* Hf3S4Se2 (space group P-3m1), -1% biaxial strain in the (0001) plane: PBE+D3(BJ) (remark: without LO-TO splitting) ω_max(Γ) 332 cm^-1
* V4HfCN4 (space group R3m): DFT-PBE theoretical bandgap 0.0 eV
* L10 TiGa: DFT-PBEsol (remark: without LO-TO splitting) ω_max(Γ) 273 cm^-1
* Hf3Si3N8 (space group P-6): DFT-PBEsol hole effective mass m_h* harmonically averaged over directions 3.746 m0
* trigonal Cu2AlGaO4 (space group P-3m1): DFT (LDA) (remark: without LO-TO splitting) ω_max(Γ) 799 cm^-1
* trigonal AlBAs2 (space group P-3m1): PBE+D3(BJ) atomic volume 17 Å³ per atom
* In2GaAlP4 (space group P3m1): MACE-MPA-0 (machine-learned potential) atomic volume 24 Å³ per atom
* trigonal Y2CdSe4 (space group P3m1): revTPSS electron effective mass m* 0.81 m0
* tetragonal SnGeO2 (space group P4/nmm): DFT (LDA) frequency of the lowest Γ-point optical mode (negative values denote imaginary frequencies) 43.89 cm^-1
* trigonal PbTaCSn (space group P3m1): rev-vdW-DF2 atomic volume 21 Å³ per atom
* AlN (space group P63/mmc): DFT (LDA) (remark: doubtful: it includes the strain energy of another functional's geometry) total energy with respect to the NaCl-type structure 169.2 meV atom⁻¹
* trigonal InY2AlN4 (space group P3m1): PET-OMat-S (machine-learned potential) bulk modulus 117 GPa
* tetragonal TaOsAuZn (space group P4mm), at 8 GPa: DFT-PBEsol lattice parameter a 3.309 Å, c 5.501 Å, calculated density 17.46 g/cm3, average nearest-neighbor distance 2.549 Å, avg. NN distance at the Au site (14 neighbors) 2.930 Å
* half-Heusler TiPtGe (space group F-43m): hybrid DFT (HSE06) theoretical bandgap 1.7 eV
* tetragonal InGaPSb (space group I-4m2): PBEsol+D3 atomic volume 27 Å³ per atom
* monoclinic TaVO5 (space group P2/m): DFT-PBEsol atomic volume 13 Å³ per atom [measured: TaVO5 (Pnma): volume = 16.19 Å³/atom (diffraction)]